Calculated properties

| Formula | Space group | Case | experimental value | Theory | Magnetic moment [μB per atom] |
|---|---|---|---|---|---|
| Li2MoNi3O8 | P6_3mc, #186 | - | - | PBE+U | 0.3 |
| V4AlC3 MAX phase | P6_3/mmc, #194 | - | - | PBE | 0.0 |
| lead pyrovanadate | Imma, #74 | - | - | PBE+U | 0.0 |
| fcc nickel | - | started as Fmmm | saturation moment per atom = 0.6 μB (bulk) | r2SCAN | 0.7 |
| BaMn2Bi2 | I4/mmm, #139 | - | - | revTPSS | 0.0 |
| CdMnTe2 | P-3m1, #164 | - | - | r2SCAN | 1.2 |
| iron palladium | P6_3/mmc, #194 | +1% biaxial strain in the (0001) plane | unstrained Fe0.5Pd0.5 (alloy, Fm-3m): saturation moment per atom = 1.604 μB | PBEsol | 1.6 |
| CdCu3SnSiO8 | R3m, #160 | -3% biaxial strain in the (0001) plane | - | HSE06 | 0.2 |
| corundum vanadium sesquioxide | R-3c, #167 | +1.5% biaxial strain in the (0001) plane | - | PBEsol | 0.4 |
| GdPtBi | P4_2/mmc, #131 | - | GdPtBi (F-43m): saturation moment per atom = 2.167 μB (single crystal, in a saturating field, 1.4 K, high-field magnetisation) | PBEsol | 2.4 |
| L12 Fe3Pt | Pm-3m | - | saturation moment per atom = 2.2 μB (Cu3Au (L1_2) type, ordered, extrapolated to 0 K, magnetization) | r2SCAN | 2.3 |
| Rb4CuFeF8 | I4/mcm, #140 | - | - | r2SCAN | 0.4 |
| EuIrP | P2_13, #198 | - | - | PBE+U | 2.3 |
| PtFe | P4/mmm, #123 | on the lattice of NiFe | unstrained Fe0.5Pt0.5 (alloy, Fm-3m): saturation moment per atom = 1.48 μB (4.2 K, magnetization) | r2SCAN | 1.5 |
| TaVMo2Se8 | P-6m2, #187 | - | - | PBE+D3(BJ) | 0.1 |
| NdVO3 | Pm-3m, #221 | on the lattice of NdCrO3 | - | PBEsol | 0.7 |
| Li2FeP2S6 | P312, #149 | +1.5% biaxial strain in the (0001) plane | - | PBEsol+U | 0.4 |
| Cu2Sb-type dimanganese antimonide | - | - | saturation moment per atom = 0.624 μB | PBEsol | 0.0 |
| Mn2SbBr | R3m, #160 | on the lattice of Mn2AsBr | - | rev-vdW-DF2 | 0.0 |
| Cr3Hf2ZrN6 | Amm2 | - | - | rSCAN | 0.7 |
| K2RuCl3Br3 | R3m | - | - | LDA | 0.2 |
| ordered FeS0.25Te0.75 | I4mm, #107 | at 3 GPa | - | LDA | 0.9 |
| LuNi2C | P6_222, #180 | - | - | PBE | 0.0 |
| Cr5BSi3 | P6_3/mcm, #193 | - | - | PBE | 0.4 |